Computed values

We ran DFT-PBE on Fe7Co4Ni3 in No. 123 (+2% axial strain along [001] at fixed cross-section) and found that its magnetic moment is 2.0 μB/atom.
We ran DFT-PBEsol on Co3Pd in No. 12 (FM ordering) and found that its magnetic moment is 1.4 μB/atom.
We ran hybrid DFT (HSE06) on Sr2RuSnO6 in No. 87 (P = 2.5 GPa) and found that its magnetic moment is 0.2 μB/atom.
When Cr3V2N5 in R-3m (at 15 GPa) is calculated with DFT-PBEsol, the magnetic moment is 0.5 μB/atom.
We ran revPBE on lithium manganese phosphate in No. 82 and found that its magnetic moment is 0.7 μB/atom.
When Ca2CuNiO6 in P4/mmm is calculated with DFT-PBE, the magnetic moment is 0.1 μB/atom.
When VPtTe4 in No. 10 is calculated with rVV10, the magnetic moment is 0.3 μB/atom.
We ran DFT-PBE on CrFeNi2 in No. 47 (+1.6% isotropic strain within the (001) plane) and found that its magnetic moment is 0.0 μB/atom.
When hexagonal iron germanide is calculated with RPBE, the magnetic moment is 0.7 μB/atom. In the lab, FeGe (B20, P213) shows a saturation moment per atom of 0.5 μB (bulk, field-saturated helimagnet).
When Fe2CoNi in No. 47 (+3% biaxial strain in (100), no Poisson relaxation) is calculated with DFT-PBE, the magnetic moment is 1.9 μB/atom.
We ran DFT-PBEsol on B2 ZrCo in Pm-3m and found that its magnetic moment is 0.2 μB/atom.
When MnSn in No. 198 (lattice parameters set to MnGe values) is calculated with rev-vdW-DF2, the magnetic moment is 0.8 μB/atom.
We ran WC on Ti3VO8 in No. 71 (+1% axial strain in the [010] direction) and found that its magnetic moment is 0.1 μB/atom.
We ran DFT-PBEsol on CoCdO3 in R-3 and found that its magnetic moment is 0.2 μB/atom.
We ran DFT-PBE on Ru2Co3Al5 in No. 187 and found that its magnetic moment is 0.2 μB/atom.
We ran DFT-PBEsol on potassium cobalt fluoride in No. 123 and found that its magnetic moment is 0.0 μB/atom.
When LiZnCoF6 in No. 102 is calculated with DFT (r2SCAN), the magnetic moment is 0.4 μB/atom.
When InFeO3 in No. 221 is calculated with DFT-PBE, the magnetic moment is 0.6 μB/atom.
We ran DFT (r2SCAN) on HfTaTi2O8 in No. 47 (+0.5% isotropic strain within the (001) plane) and found that its magnetic moment is 0.1 μB/atom.
We ran DFT (r2SCAN) on CrNbN2 in R-3m (at 20 GPa) (remark: doubtful: it relaxed to a cell whose proportions differ from the given one's by over 8%) and found that its magnetic moment is 0.6 μB/atom.
We ran DFT-PBEsol on LaCrGe3 in P63/mmc (-3% biaxial strain in the (0001) plane) and found that its magnetic moment is 0.2 μB/atom. Experimentally, unstrained LaCrGe3 (hexagonal, P63/mmc) has a saturation moment per atom of 0.25 μB.
When hexagonal MnNiGe (+1.5% axial strain in the [1-100] direction) is calculated with DFT-PBE, the magnetic moment is 1.0 μB/atom.
We ran vdW-DF-cx on SrYCoO4 in No. 63 (ordered Amm2 structure with 78% unlike-atom pairs) and found that its magnetic moment is 0.1 μB/atom.
When La2NiMnS6 in No. 225 (P = 7.5 GPa) is calculated with DFT-PBE, the magnetic moment is 0.3 μB/atom.
When Mg3MnTe4 in P-4m2 is calculated with DFT (LDA), the magnetic moment is 0.0 μB/atom.
When Cd2CrMnF10 in P21/c is calculated with PBE+U, the magnetic moment is 0.5 μB/atom.
When Cs2AgNi3F12 in R-3m is calculated with DFT (r2SCAN), the magnetic moment is 0.2 μB/atom.
We ran revPBE on AuVO2 in No. 166 and found that its magnetic moment is 0.3 μB/atom.
When MnCoSi in Pnma is calculated with LDA (VWN), the magnetic moment is 0.8 μB/atom.
We ran DFT-PBE on Sr2FeTeO6 in Fm-3m and found that its magnetic moment is 0.4 μB/atom.
We ran PBE+U on EuCuAl4 in No. 63 and found that its magnetic moment is 0.0 μB/atom.
We ran DFT (r2SCAN) on TlCoTiF7 in No. 63 and found that its magnetic moment is 0.3 μB/atom.